DFT results

compound  space group  case  lab value  theory  remark  calculated band gap E_g [eV]
C6H8B2O4  P-1  +2.4% biaxial (010) strain at constant perpendicular cell length  -  evGW@r²SCAN  -  6.66
Ag2Se  Pn-3m  -  Ag2Se (P212121): band gap 0.15 eV  HSE06  -  2.42
Pd2FeCo  Imm2  at the lattice parameters of Mn2FeCo  -  HSE06  -  0.00
BaZnMnO4  Fmm2  -  -  r2SCAN  -  0.73
MgZr2Pt9  P4/mmm  +2% equibiaxial strain in (110)  -  WC  -  0.00
WTi2Si3  Amm2  -  -  r²SCAN+rVV10  -  0.00
Mg4Sn3GeSb8  P1  -  -  HSE06  -  0.94
C2As2F12N2Te4  P21/c  under an applied pressure of 3 GPa  -  HSE06+D3(BJ)  -  1.97
WRu6Ti5  Cmmm  -  -  MS-PBEl  -  0.00
Pt3SSe3Te2  Cm  -  -  HSE06  -  0.00
AlB2P2Sb  P3m1  -  -  r2SCAN  -  0.59
VSn2Se6  P-31m  -  -  r²SCAN+rVV10  not the ground state; doubtful  0.00
TiCuPtAl  F-43m  -  -  HSE06  -  0.00
LuSeCl  Pmmn  -  -  MS2  -  2.43
Ir2Ga5  C2/c  uniaxial [010] strain of -1%  -  HSE06  -  0.00
hollandite TiO2  -  -  TiO2 (phase not stated): band gap 2.9 eV  PBEsol  -  2.61